With PBEsol, we obtain for cinnabar cadmium telluride (in the unit cell of HgTe) a Hill-averaged shear modulus GH of 17.47 GPa, a Young's modulus (Voigt–Reuss–Hill average) of 45.14 GPa, a c44 of 19.83 GPa and a speed of sound (shear waves, polycrystal) of 1.619 km s⁻¹. In the lab, unstrained CdTe (F-43m) shows a shear modulus of 14.2 GPa and a Young's modulus of 38 GPa (polycrystal, 298 K). In the lab, unstrained CdTe (zincblende, F-43m) shows a transverse speed of sound of 1.7 km/s (300 K). With rigid-ion Morse (force field), we obtain for zirconium germanate (space group Cmmm, #65) a Hill-averaged shear modulus GH of 135.3 GPa, a Young's modulus (Voigt–Reuss–Hill average) of 348.6 GPa, a Poisson's ratio (Voigt–Reuss–Hill average) of 0.288, a speed of sound (longitudinal, polycrystalline) of 8.933 km s⁻¹, a speed of sound (shear waves, polycrystal) of 4.871 km s⁻¹ and a Debye temperature (elastic) of 726.0 K. Calculations on Sn3Th5 (space group P63/mcm, #193) with PBEsol yield a Hill-averaged shear modulus GH of 36.66 GPa, a Young's modulus (Voigt–Reuss–Hill average) of 94.91 GPa, a c11 of 142.9 GPa, a c12 of 71.78 GPa, a c13 of 35.16 GPa and a c33 of 130.0 GPa. With PET-OMat-S (machine-learned potential), we obtain for zinc-blende SiGe (space group F-43m) a Hill-averaged shear modulus GH of 53.24 GPa, a Young's modulus (Voigt–Reuss–Hill average) of 128.3 GPa and a total-energy difference E − E_R3 of -1.77 meV/atom. With PBEsol, we obtain for cubic perovskite BZO (starting from the R3m structure) a Hill-averaged shear modulus GH of 98.95 GPa, a Young's modulus (Voigt–Reuss–Hill average) of 246.8 GPa, a c11 of 322.2 GPa, a c12 of 83.16 GPa and a c44 of 87.19 GPa. Experimentally, it has a shear modulus of 103 GPa (cubic perovskite) and a Young's modulus of 240.5 GPa (polycrystal, 96% dense, 298 K). With SevenNet-l3i5+D3(BJ) (machine-learned potential), we obtain for Sc5AlN6 (space group P2/m) a Hill-averaged shear modulus GH of 137.6 GPa and a Young's modulus (Voigt–Reuss–Hill average) of 340.7 GPa. With MACE-MPA-0 (machine-learned potential), we obtain for CaSrS2 (space group R-3m, #166) a Hill-averaged shear modulus GH of 35.66 GPa, a Young's modulus (Voigt–Reuss–Hill average) of 87.71 GPa, a c11 of 98.42 GPa, a c12 of 28.72 GPa, a c13 of 34.37 GPa and a c33 of 95.00 GPa. Calculations on Ta6Cr7 (space group R-3m) with MACE-MPA-0 (machine-learned potential) yield a Hill-averaged shear modulus GH of 64.09 GPa, a Young's modulus (Voigt–Reuss–Hill average) of 174.6 GPa, a c11 of 315.0 GPa, a c12 of 174.6 GPa, a c13 of 160.9 GPa and a c33 of 279.7 GPa. With PBE, we obtain for PbZrBa2O6 (space group P4/mmm, #123) a Hill-averaged shear modulus GH of 76.53 GPa, a Young's modulus (Voigt–Reuss–Hill average) of 190.9 GPa, a c11 of 243.0 GPa, a c12 of 68.45 GPa and a c13 of 67.91 GPa. With PET-OMat-S (machine-learned potential), we obtain for V2ZrHf2O10 (space group R3m, #160) a Hill-averaged shear modulus GH of 111.3 GPa, a Young's modulus (Voigt–Reuss–Hill average) of 289.6 GPa, a c11 of 389.6 GPa, a c12 of 149.8 GPa, a c13 of 196.6 GPa and a c33 of 322.9 GPa. Calculations on cadmium(II) oxide (space group P42/mnm, #136) with PBEsol yield a Hill-averaged shear modulus GH of 13.61 GPa, a Young's modulus (Voigt–Reuss–Hill average) of 38.89 GPa, a c11 of 92.59 GPa, a c12 of 80.58 GPa, a c13 of 97.63 GPa and a c33 of 157.1 GPa. With PET-OMat-S (machine-learned potential), we obtain for GaMnCu2Te4 (space group I-4, #82) a Hill-averaged shear modulus GH of 13.38 GPa, a Young's modulus (Voigt–Reuss–Hill average) of 36.70 GPa, a c11 of 58.22 GPa, a c12 of 42.11 GPa, a c13 of 41.79 GPa and a c33 of 59.89 GPa. Calculations on MgZn5O6 (space group R3) with rigid-ion Morse (force field) yield a Hill-averaged shear modulus GH of 37.44 GPa, a Young's modulus (Voigt–Reuss–Hill average) of 103.4 GPa, a c11 of 205.3 GPa, a c12 of 135.5 GPa, a c13 of 117.7 GPa and a c33 of 166.6 GPa. Calculations on calcite-type AlBO3 (space group R-3c) with PBE yield a Hill-averaged shear modulus GH of 134.5 GPa, a Young's modulus (Voigt–Reuss–Hill average) of 330.4 GPa, a c11 of 477.1 GPa, a c12 of 138.7 GPa and a c13 of 82.37 GPa. With MACE-MPA-0 (machine-learned potential), we obtain for magnesium tin nitride (space group P3m1, #156) (in the unit cell of MgGeN2) a Hill-averaged shear modulus GH of 44.78 GPa, a Young's modulus (Voigt–Reuss–Hill average) of 126.6 GPa, a c11 of 333.8 GPa, a c12 of 239.7 GPa, a c13 of 192.6 GPa and a c33 of 308.6 GPa. With PET-OMat-S (machine-learned potential), we obtain for CuFeSeTe (space group R3m) a Hill-averaged shear modulus GH of 24.59 GPa, a Young's modulus (Voigt–Reuss–Hill average) of 65.53 GPa, a c11 of 92.38 GPa, a c12 of 35.32 GPa, a c13 of 59.22 GPa and a c33 of 110.6 GPa.